{"formula": "silver tantalate", "sg": "C2/m, #12", "case": "biaxially strained by -0.8% in the (010) plane", "xc": "PET-OMAD-S (machine-learned potential)", "volume per atom [Å³/atom]": 14.2, "experimental value": "unstrained AgTaO3 (R3c): volume 12.10 Å³/atom (diffraction)"}
{"formula": "BeZnSeTe", "sg": "P3m1, #156", "case": "1 GPa", "xc": "DFT-r2SCAN", "volume per atom [Å³/atom]": 22.4}
{"formula": "HfV₂N", "sg": "P4/nmm, #129", "xc": "DFT-PBEsol", "volume per atom [Å³/atom]": 12.5}
{"formula": "TaSi", "sg": "Immm, #71", "xc": "AM05", "volume per atom [Å³/atom]": 16.0}
{"formula": "BeHg₃S₄", "sg": "I4̄2m, #121", "xc": "DFT-HSE06", "volume per atom [Å³/atom]": 22.3}
{"formula": "Ca₄Te₃O", "sg": "Pm3̄m, #221", "xc": "PET-MAD-S 1.6 (machine-learned potential)", "volume per atom [Å³/atom]": 28.8}
{"formula": "Al₂Ru", "sg": "Pmmm, #47", "xc": "BEEF-vdW", "volume per atom [Å³/atom]": 14.2}
{"formula": "Ti2CoAl3", "sg": "R-3m", "case": "at 4 GPa", "xc": "SevenNet-l3i5 (machine-learned potential)", "volume per atom [Å³/atom]": 14.3}